Ti6Ni3AgAl2 (space group I4mm) by GAM -> density of states N(E) averaged over approximately EF ± 0.4 eV 1.174 states/eV per atom
beta-B₃Si, selenium incorporated on the silicon sublattice (SeSi) (site 1 of 2), substituted fraction x = 1/16 by BLYP -> calculated maximum gap around the Fermi energy 1.129 eV, calculated energy of the lowest unoccupied state relative to the highest occupied state 1.129 eV; vs measured: undoped B3Si (Imma): band gap 2.0 eV (diffuse reflectance)
Fe5Si3 (space group P63/mcm), Rh substituting for Si, 16.7% Rh by rMS-RPBEl -> density of states N(E) averaged over approximately EF ± 0.4 eV 0.704 states/eV per atom, spin polarisation in the vicinity of the Fermi level -44.62 %, total spin moment ms of the cell 21.48 μ_B, highest spin magnetic moment among all atomic sites 2.767 μ_B
Hf₆Sn₂Ge (space group P6̄2m, No. 189), (101̄0) face, 19.6 Å thick by PBEsol -> surface formation energy 1.99 J m⁻²
Zr5Ru (space group P4/mmm), Ti substituting for Zr (site 3 of 3), 1 in 20 by r²SCAN+SOC -> density of states N(E) averaged over approximately EF ± 0.4 eV 1.081 states/eV per atom
Mg5Pt3 (space group I4/mcm), (101) surface, 11.7 Å film by r2SCAN -> mean nearest-neighbor separation 2.645 Å, height difference between the highest and lowest nuclei in the film 10.96 Å, shortest interatomic distance d_min 2.557 Å
La₂Si₂O₇ (space group C2/m, No. 12) by r2SCAN (remark: doubtful) -> direction-averaged hole mass mh (harmonic mean) 2.309 mₑ
TaWCN (space group P6̄m2, No. 187), neutral nitrogen vacancy defect (VN), supercell size: 32 atoms, reference: pure elements by PBEsol -> formation enthalpy 4.00 eV
NbRuP (space group Pnma), (001) surface, 14.3 Å film by BEEF-vdW (remark: doubtful: it includes the strain energy of another functional's geometry) -> surface formation energy 2.68 J m⁻²
NpCl₃ (space group P6₃/m, No. 176) by PBEsol (remark: doubtful: the gap is so narrow that the bands may be crossed or inverted) -> calculated band gap 0.07 eV
LaRhGe₂ (space group Cmcm, No. 63), neutral rhodium vacancy defect (VRh), simulation box of 32 atoms by PBEsol -> density of states N(E) averaged over approximately EF ± 0.4 eV 0.545 states/eV per atom
VCl2I (space group Cmcm) by rVV10 -> formation enthalpy -1.24 eV per atom
Zr₁₀Ga₆N (space group P3̄1m, No. 162), (112̄0) face, 8.1 Å thick by HSE06 -> WF 4.31 eV
InAlS2 (space group Pnma) by rVV10 -> bulk modulus 24 GPa
Ba₂Pd₆SiP (space group R3̄m, No. 166), neutral barium vacancy defect (VBa), simulation box of 30 atoms by r2SCAN -> density of states N(E) averaged over approximately EF ± 0.4 eV 0.312 states/eV per atom
InGa₅As₃Sb₃ (space group Cm, No. 8) by PBEsol -> formation enthalpy -0.17 eV per atom